| formula | symmetry | method | remark | result | experiment |
|---|---|---|---|---|---|
| LaGeRuO6 | P-31m, no. 162 | r²SCAN | - | largest atomic moment 1.42 μB; magnetisation 0.00 T; lead of parallel spins over the best other order -138 meV per magnetic atom | - |
| Cu2Mn3O8 | C2/m, no. 12 | PBE | - | largest atomic moment 2.39 μB; magnetisation 0.61 T; size of the spin polarisation at Fermi level 100 %; lead of parallel spins over the best other order 12 meV per magnetic atom | - |
| Sr2MnO4 | I4/mmm | PBE | - | largest atomic moment 2.30 μB; magnetisation 0.00 T; lead of parallel spins over the best other order -100 meV per magnetic atom | ordered moment 2.42 μB (K2NiF4 type, for Mn, along c, neutron diffraction) |
| Cr5ReB3 | Ima2, no. 46 | r²SCAN | - | largest atomic moment 0.70 μB; magnetisation 0.03 T; size of the spin polarisation at Fermi level 3 % | - |
| Li2FeCrO4 | P2/c | r2SCAN+U | - | largest atomic moment 3.98 μB; magnetisation 0.00 T; lead of parallel spins over the best other order -26 meV per magnetic atom | - |
| Ti4CrMn6Fe | P-3m1, no. 164 | r²SCAN | - | largest atomic moment 2.73 μB; magnetisation 0.72 T; size of the spin polarisation at Fermi level 5 % | - |
| CePO4 | I-42m, no. 121 | r2SCAN+U | the magnetic order is undecided | largest atomic moment 0.96 μB; magnetisation 0.15 T; lead of parallel spins over the best other order 0.0 meV per magnetic atom | - |
| La2TcFeSi2 | P-4m2, no. 115 | r2SCAN+rVV10 | the magnetic order is undecided | largest atomic moment 2.44 μB; magnetisation 0.18 T; size of the spin polarisation at Fermi level 34 %; lead of parallel spins over the best other order 4 meV per magnetic atom | - |
| TlCr2F7 | Imma | r2SCAN+U | - | largest atomic moment 2.42 μB; magnetisation 0.00 T; lead of parallel spins over the best other order -9 meV per magnetic atom | - |
| KNaFe4O7 | P6_3mc, no. 186 | r²SCAN | - | largest atomic moment 3.50 μB; magnetisation 0.00 T; lead of parallel spins over the best other order -392 meV per magnetic atom | - |
| CuFeS2 | Pmc2_1, no. 26 | r²SCAN | - | largest atomic moment 3.36 μB; magnetisation 0.00 T; lead of parallel spins over the best other order -415 meV per magnetic atom | CuFeS2 (I-42d): ordered moment 3.57 μB (for Fe, at 4.2 K, by neutron diffraction, on a powdered natural specimen) |
| LuFe4P2 | P4_2/mnm, no. 136 | r²SCAN | - | largest atomic moment 2.65 μB; magnetisation 1.26 T; size of the spin polarisation at Fermi level 59 %; lead of parallel spins over the best other order 41.8 meV per magnetic atom | - |
| CeCo2B2N | I4/mmm | r²SCAN | - | largest atomic moment 0.58 μB; magnetisation 0.13 T; size of the spin polarisation at Fermi level 63 %; lead of parallel spins over the best other order 17 meV per magnetic atom | - |
| CaFe2Br6 | Pnnm | r2SCAN+U+rVV10 | - | largest atomic moment 3.64 μB; magnetisation 0.00 T; lead of parallel spins over the best other order -18.3 meV per magnetic atom | - |
| KV2O3 | Cm | r2SCAN+U | - | largest atomic moment 1.83 μB; magnetisation 0.00 T; lead of parallel spins over the best other order -99.4 meV per magnetic atom | - |
| Cs2RbCrO4 | P2_1, no. 4 | r2SCAN+U | the magnetic order is undecided | largest atomic moment 0.78 μB; magnetisation 0.07 T; lead of parallel spins over the best other order 0.0 meV per magnetic atom | - |